First-principles data

ZnSiO3 (space group R32), -1% biaxial strain in the (0001) plane / HSE06@PBE / calculated minimum direct band gap: 5.841 eV
Pt2Hg3Se2Te3 (space group C2/m) / PET-OMat-S (machine-learned potential) (remark: without LO-TO splitting) / highest-frequency Γ mode without LO–TO splitting: 163 1/cm
CrSb2 (space group Pnn2) / PBEsol / mean atomic volume: 21.9 Å3/atom; vs measured: CrSb2 (Pnnm): volume 22.59 Å³/atom (diffraction)
B4 MgSe, -0.75% uniaxial strain along [1-100] / HSE06@PBE / calculated band gap: 3.59 eV; vs measured: unstrained MgSe (zinc blende, F-43m): band gap 4.05 eV (300 K)
KS3 (space group C2) / r²SCAN / electron effective mass m*: 1.19 m_0
Pb3Hg3S2Se4 (space group Cm) / r²SCAN / mean atomic volume: 31.8 Å3/atom
CoPt7 (space group Fm-3m), +1% biaxial strain in the (001) plane / r²SCAN (remark: doubtful) / magnetic moment: 0.55 μB/atom
MgPtPd2 (space group P4/mmm) / r²SCAN / lattice parameter a: 3.952 Å / c-axis length: 3.889 Å / ρ_calc: 11.82 g cm⁻³ / mean nearest-neighbour distance: 2.772 Å
Mo2Co (space group I4/mcm) / PET-OMat-S (machine-learned potential) / C44: 106.3 GPa / ν_VRH: 0.331 / vL (polycrystal): 6.075 km s⁻¹ / transverse acoustic velocity vT in polycrystalline form: 3.054 km s⁻¹ / ΘD (elastic): 423.2 K
Ba2HfGeO6 (space group P4/mmm), +2% uniaxial strain along [100] / PET-OMat-S (machine-learned potential) / energy relative to the unstrained structure: 3.745 meV/atom / uniaxial stress σ (positive in tension): 4.262 GPa
RuIr2Ge (space group Fm-3m) / r²SCAN (remark: doubtful; without LO-TO splitting) / highest-frequency Γ mode without LO–TO splitting: 190 1/cm
Mo3Rh (space group Pm-3n) / r²SCAN (remark: without LO-TO splitting) / highest-frequency Γ mode without LO–TO splitting: 261 1/cm
TiNi6Pb (space group P4/mmm) / r²SCAN / formation energy per atom: -0.14 eV/atom
LiLa2FeO6 (space group R-3), -2% biaxial strain in the (11-20) plane / PBEsol (remark: not the ground state) / highest spin moment of any atom: 2.206 μB / energy relative to the unstrained structure: 7.024 meV/atom / half-trace of the in-plane stress tensor (compression negative): -5.420 GPa
Al8N2AsP3Sb2 (space group C2) / r²SCAN / ρ_calc: 3.540 g cm⁻³ / mean nearest-neighbour distance: 2.144 Å / lattice parameter a: 7.677 Å / unit-cell edge length b: 10.43 Å / c-axis length: 7.681 Å / β (conventional cell): 90.00 deg
Fe2Pd7 (space group Fmmm), no spin / r²SCAN (remark: doubtful: it includes the strain energy of another functional's geometry) / E − EFM (reference started ferromagnetic): 2131 meV per Fe atom
RuCu4Ag4 (space group I4/mmm) / r²SCAN / ρ_calc: 10.04 g cm⁻³ / mean nearest-neighbour distance: 2.607 Å / lattice parameter a: 8.043 Å / c-axis length: 4.024 Å / mean distance d_avg of the 12 nearest atoms from the Ru site: 2.780 Å
LaCo2B2 (space group I4/mmm) / HSE06 / density of states within about 0.2 eV of the Fermi energy: 0.281 states/eV per atom
Hf2CoRh (space group P4/mmm) / PET-OMat-S (machine-learned potential) / bulk modulus K: 162 GPa
ZnNi2Br6 (space group P-31m), on the lattice of CdNi2Br6 / HLE16 (remark: doubtful) / directionally averaged hole effective mass (harmonic mean): 2.693 m_0
W6Mo3Cr3C7N5 (space group P1), -0.5% biaxial strain in the (001) plane / HSE06 / calculated band gap: 0.00 eV
Ta2IrNi8 (space group C2/m), -0.75% biaxial strain in the (001) plane / PET-OMat-S (machine-learned potential) / energy relative to the unstrained structure: 1.608 meV/atom / half-trace of the in-plane stress tensor (compression negative): -2.781 GPa
CoNiZnO4 (space group Imma), on the lattice of CoPdZnO4 / PBEsol / density of states within about 0.4 eV of the Fermi energy: 0.476 states/eV per atom / spin polarization ratio near the Fermi energy: 44.97 % / highest spin moment of any atom: 0.832 μB
Hf2NbVN4 (space group Cm) / mBEEF / density of states within about 0.4 eV of the Fermi energy: 0.248 states/eV per atom
CB4Cl6O (space group R3m), at 1.5 GPa / HSE06+D3 / lattice parameter a: 10.69 Å / c-axis length: 7.243 Å / ρ_calc: 1.973 g cm⁻³ / mean nearest-neighbour distance: 1.608 Å / minimum first-shell distance around B: 1.496 Å / first-shell B bond distance (max.): 1.744 Å; vs measured: CB4Cl6O (R3m) at ambient pressure: a = 11.15, c = 7.586 Å (292 K, diffraction)
GeFe2O4 (space group Fd-3m), -3% biaxial strain in the (111) plane / PET-OMat-S (machine-learned potential) / mean atomic volume: 10.7 Å3/atom; vs measured: unstrained GeFe2O4 (Fd-3m): volume 10.63 Å³/atom (diffraction)
GaAlBSb3 (space group Cm) / HSE06 / mean radius of the first coordination shell around the antimony site: 2.445 Å
GeSnC (space group Imma) / r²SCAN / mean atomic volume: 20.3 Å3/atom
Cd3BiCl3 (space group Pm) / r²SCAN (remark: doubtful: the cells may differ in a second way, such as a distortion that only some of them made, so their differences needn't come from the stated change) / ρ_calc: 4.751 g cm⁻³ / mean distance d_avg of the 4 nearest atoms from the Bi site: 2.818 Å
TiMnAs (space group P-62m) / PBEsol / magnetic moment: 0.11 μB/atom
Ba3V2O8 (space group R-3m), +1% uniaxial strain along [1-100] / PBEsol / mean atomic volume: 15.5 Å3/atom; vs measured: unstrained Ba3V2O8 (R-3m): volume 15.70 Å³/atom (diffraction)
LiZrPtIn (space group P4/nmm) / vdW-DF / mean atomic volume: 19.7 Å3/atom